First-principles data

When Tl3ClBr2 (space group P-3m1) is calculated with LDA (remark: doubtful: it includes the strain energy of another functional's geometry), the E_form is -0.9 eV per atom.

When Hf3Ti3CoSb2 (space group P-62m) is calculated with r2SCAN, the bulk modulus B_0 is 130 GPa.

When Al₄Ga₄P₅As₃ (space group Pmm2, orthorhombic) is calculated with r2SCAN+rVV10 (remark: doubtful: it includes the strain energy of another functional's geometry), the E_form is -0.6 eV per atom.

We ran r2SCAN on Ga₂AlCo₂ (space group P3̄m1, trigonal) and found that its calculated E_g is 0.0 eV.

When Sr₂As₂O₂Se₃ (space group C2/m, monoclinic) is calculated with r2SCAN, the reciprocal of the direction-averaged inverse hole effective mass is 0.298 m0.

We ran PBEsol on Cu₅W (space group Amm2, orthorhombic) and found that its density of electronic states g(E) within roughly 0.2 eV on either side of the Fermi level is 0.548 states/eV per atom.

We ran r2SCAN+D3(BJ) on 1T-platinum diselenide (shear strain of +3.38% between the [11̄00] and [112̄0] directions) and found that its mean nearest-neighbour distance is 2.501 Å, its smallest first-neighbour distance of selenium is 2.501 Å and its largest Se–ligand distance in the first coordination shell is 2.528 Å.

We ran HISS on C40 titanium disilicide ((101̄0)-plane biaxial strain: +2%) and found that its volume is 14 Å^3/atom. Measurements on unstrained TiSi2 (Fddd) find a volume of 14.14 Å³/atom (diffraction).

We ran LDA on ZrPtS3Se (space group Pm) and found that its electron band mass is 0.44 m0.

We ran r2SCAN+rVV10 on PbHg2S2Se (space group C2) and found that its electron band mass is 0.39 m0.

We ran r2SCAN on SnCrCu₂Se₄ (space group I4̄2m, tetragonal) and found that its E_form is -0.4 eV per atom.

When Al₃Au₄La (space group P4/mmm, tetragonal) (using the LaAu₄Ga₃ cell parameters) is calculated with r2SCAN+rVV10 (remark: doubtful), the density of electronic states g(E) within roughly 0.2 eV on either side of the Fermi level is 0.491 states/eV per atom.

When O1-nickel dioxide (initial space group C2/m) is calculated with PBEsol+DMFT, the maximum PM-phase persistent d-shell moment is 0.020 μB and the max. d-shell μ_inst is 1.198 μB.

When C34H20F4O2 (space group P-1) is calculated with rVV10 (remark: doubtful), the reciprocal of the direction-averaged inverse hole effective mass is 1.912 m0.

When HfLa₂CaO₆ (space group R3̄, rhombohedral) is calculated with MS2, the optical transition energy (median) is 8.546 eV.

When Sc₃Y₃C₂ (space group C2/m, monoclinic) (C2/m ordered phase, 61% dissimilar pairs) is calculated with PBEsol, the lowest optical phonon frequency at Γ (imaginary shown as negative) is 77.78 cm-1.

We ran HSE06 on MoGd₂O₆ (space group I4̄2m, tetragonal) (under 4 GPa) and found that its largest local spin magnetic moment μ_spin is 6.843 μB.

When BiFeO3 (space group P4mm) is calculated with LDA+U, the net spin moment is 0.0 μ_B/atom. In experiments on BiFeO3 (perovskite), the saturation moment per atom is 0.01 μB (in a saturating field, 5 K, weak ferromagnetism of canted antiferromagnet, epitaxial film, SQUID magnetometry).

When β-oxygen (O) is calculated with SCAN+rVV10, the net spin moment is 1.0 μ_B/atom.

When SnCoHf (space group P6̄2m, hexagonal) is calculated with PBEsol (remark: doubtful: the average over energy may be far from the value at the Fermi level itself, and can even change the other way), the density of electronic states g(E) within roughly 0.2 eV on either side of the Fermi level is 0.313 states/eV per atom.

We ran WC on BaPd (space group Pnma) (remark: doubtful: it includes the strain energy of another functional's geometry) and found that its E_form is -0.6 eV per atom.

When KRb₄I₅ (space group Immm, orthorhombic) is calculated with PBEsol, the volume is 48 Å^3/atom.

We ran LDA on AlGaN₂ (space group Cm, monoclinic) ((001)-plane biaxial strain: -1.6%) and found that its reciprocal of the direction-averaged inverse hole effective mass is 0.608 m0.

We ran r2SCAN on BaPbAu2As2 (space group P-3m1) (+0.8% biaxial strain in the (11-20) plane) and found that its out-of-plane strain ε_⊥ for the (112̄0) orientation is -0.638 %.

We ran HSE06 on Cd₃BeSe₂Te₂ (space group Pmm2, orthorhombic) (using the BeHg₃Se₂Te₂ cell parameters) and found that its calculated smallest valence-to-conduction band gap at the same k-point is 1.466 eV and its optical transition energy (median) is 5.494 eV.

We ran GFN1-xTB (tight binding) on cubic BAs (space group F-43m) and found that its reciprocal of the direction-averaged inverse hole effective mass is 0.201 m0.

When SnIn₂FeO₆ (space group R3̄, rhombohedral) (AFM, alternating (101̄0) planes) is calculated with r2SCAN (remark: doubtful: the cells may be in different spin or electronic states, so their differences needn't come from the stated change), the density of electronic states g(E) within roughly 0.4 eV on either side of the Fermi level is 0.159 states/eV per atom and the energy relative to the ferromagnetically initialized state is -172.2 meV per Fe atom.

We ran r2SCAN on Cu2CoS3 (space group Pmmn) and found that its spectral reflectance at 589 nm is 66.46 %, its index of refraction n for 589 nm light is 1.208, its extinction coefficient k at 589 nm is 3.087, its index of refraction n for 193 nm light is 1.785 and its extinction coefficient k at 193 nm is 1.436.

When Al₂Ga₆Se₅S₃ (space group P3m1, trigonal) is calculated with PET-MAD-S 1.6+D3(BJ) (machine-learned potential), the volume is 23 Å^3/atom.

When Au₂NaCs₃Sb₂ (space group Pm, monoclinic) is calculated with PBEsol, the E_form is -0.4 eV per atom.

When SnIrTe₄ (space group P2/m, monoclinic) is calculated with rVV10, the bulk modulus B_0 is 49 GPa.

We ran r2SCAN on Pd₃SrGe (space group Imma, orthorhombic) and found that its density of electronic states g(E) within roughly 0.2 eV on either side of the Fermi level is 0.399 states/eV per atom, its arithmetic mean of the Voigt and Reuss shear moduli is 31.71 GPa, its Young's modulus E in the Hill approximation is 84.72 GPa, its Hill-averaged Poisson ratio is 0.336, its aggregate compressional wave velocity V_P is 4.095 km s⁻¹ and its aggregate shear-wave velocity V_S is 2.035 km s⁻¹.